Simulation summary

PW91 run on W2Mo2SeTe7 [P3m1] (remark: doubtful: it includes the strain energy of another functional's geometry) finished: heat of formation = -0.23 eV per atom
AM05 run on TaSiC2 [P3m1], -1.2% biaxial strain parallel to (0001) finished: N(E) within ~0.4 eV of E_F = 0.293 states/eV per atom
r2SCAN run on SrIn2Ag intermetallic [P4/mmm], ε_[100] = -1.5%, uniaxial finished: N(E) within ~0.2 eV of E_F = 0.326 states/eV per atom, mean Fermi velocity ⟨v_F⟩ = 7.790 10⁵ m/s
PBE run on WZ AlAs, +3% biaxial strain parallel to (0001) finished: theoretical min. direct gap = 1.067 eV [lab value: unstrained AlAs (F-43m): smallest direct gap = 3.0 eV (approximate)]
PBEsol run on ordered LiCl0.8Br0.2 [I4/mmm], at 4 GPa finished: volume = 15.4 Å³/atom
PBE+U run on Cs3FeNi2F9 [P63/mmc] finished: magnetic moment = 0.00 μB/atom
r2SCAN run on PrFeS3 (praseodymium iron sulfide) [Pm-3m] finished: N(E) within ~0.2 eV of E_F = 1.990 states/eV per atom, spin polarisation near the Fermi level = 57.87 %, max. atomic spin moment m_s = 2.791 μ_B
GW (G0W0@PBE) run on epsilon-FeSi, ε_[001] = -3%, uniaxial (remark: doubtful: the step to a band edge, which was taken from another method's bands, may not hold here) finished: theoretical band gap = 0.15 eV [lab value: unstrained FeSi (P213): band gap = 0.06 eV (electrical transport)]
PBE run on LiInTi2O6 (lithium indium titanium oxide) [R3] finished: theoretical band gap = 3.42 eV
SevenNet-l3i5+D3(BJ) (machine-learned potential) run on tetradymite-type Sb2SeTe2 [R-3m] finished: frequency of the lowest Γ-point optical mode (negative values denote imaginary frequencies) = 42.74 cm⁻¹
r2SCAN run on ordered PbSe0.5Te0.5 [R-3m], +1% biaxial strain parallel to (0001) finished: volume = 32.4 Å³/atom
PBEsol+D3 run on luzonite-type In0.25Ga0.75As finished: Hill-averaged shear modulus G_H = 37.36 GPa, VRH-averaged elastic modulus E = 95.15 GPa, stiffness matrix element C11 = 104.0 GPa, stiffness matrix element C12 = 53.03 GPa, stiffness matrix element C44 = 48.24 GPa
MACE-MPA-0 (machine-learned potential) run on TiGeS2Se2, sheet finished: average two-dimensional elastic modulus E_2D = 56.07 N/m
HSE06@PBE run on Mg3SSeTe [P3m1], under uniaxial strain of +1% in the [11-20] direction, other dimensions fixed finished: theoretical band gap = 2.14 eV
WC run on ordered Ta0.5Nb0.5Bi [Pc] (remark: doubtful: it includes the strain energy of another functional's geometry) finished: heat of formation = 0.45 eV per atom
bond-order (force field) run on ordered Cd0.5Zn0.5Te [R3m], at 0.5 GPa (remark: without LO-TO splitting) finished: highest-frequency Γ mode without LO–TO splitting = 228 cm⁻¹